With N12-SX, we obtain for Pd₂TiZrSi₂ [I4̄, #82] a computed VBM–CBM gap of 0.0 eV. With r2SCAN meta-GGA, we obtain for InTaO₄ (indium tantalate) [Cmcm, #63] (-0.8% biaxial strain in the (001) plane) a computed VBM–CBM gap of 3.6 eV. Calculations on BaSrHfS4 [P21/m] with PBEsol0 yield a computed VBM–CBM gap of 4.1 eV. Calculations on Ti₂ScPbBa₂O₉ [P3̄m1, #164] with HSE06 hybrid DFT yield a computed VBM–CBM gap of 0.0 eV. Calculations on Ti5Nb [P6/mmm] with MS0 yield a computed VBM–CBM gap of 0.0 eV. With HSE06 hybrid DFT, we obtain for Sb₂S₃ (antimony trisulfide) [R3̄c, #167] (remark: doubtful: it relaxed to a cell whose proportions differ from the given one's by over 8%) a computed VBM–CBM gap of 1.9 eV. Experimentally, Sb2S3 (antimonite, Pnma) has a band gap of 1.7 eV. Calculations on SrRh2SiGe [Cm] with SCAN yield a computed VBM–CBM gap of 0.0 eV. Calculations on AlIn₅N₃As₃ [P3m1, #156] with r2SCAN meta-GGA yield a computed VBM–CBM gap of 0.0 eV. With HSE06 hybrid DFT, we obtain for γ-manganese selenide (remark: not the ground state) a computed VBM–CBM gap of 1.7 eV. Measurements on MnSe (P63mc) find a band gap of 3.5 eV (nanostructure, optical gap). Calculations on Ga₂ZnCu [Cmcm, #63] with GGA-PBEsol yield a computed VBM–CBM gap of 0.0 eV. With DFT-LDA, we obtain for CuPS₃ [P4₂/mnm, #136] (at 4 GPa) a computed VBM–CBM gap of 1.1 eV. As measured, CuPS3 (P42/mnm) at ambient pressure has a band gap of 2.2 eV (298 K, UV-vis diffuse reflectance). With HSE06+D3(BJ), we obtain for P₄SO₆ [P2₁/c, #14] (at 1 GPa) a computed VBM–CBM gap of 4.3 eV. Calculations on ordered In₀.₈Ga₀.₂P [R3̄m, #166] (on the lattice of In4GaAs5) with HSE06 hybrid DFT yield a computed VBM–CBM gap of 0.0 eV. In experiments on unstrained In0.8Ga0.2P (alloy, F-43m), the band gap is 1.54 eV (single crystal, 300 K, direct, absorption). Calculations on In₂Co₂Ir₂ZrHf [P4̄m2, #115] (-2.4% biaxial strain in the (001) plane) with HSE03 yield a computed VBM–CBM gap of 0.0 eV. With WC, we obtain for ilmenite-type nickel titanate a computed VBM–CBM gap of 0.9 eV. With rVV10, we obtain for CBr₃F (tribromofluoromethane) [Pnma, #62] a computed VBM–CBM gap of 2.9 eV.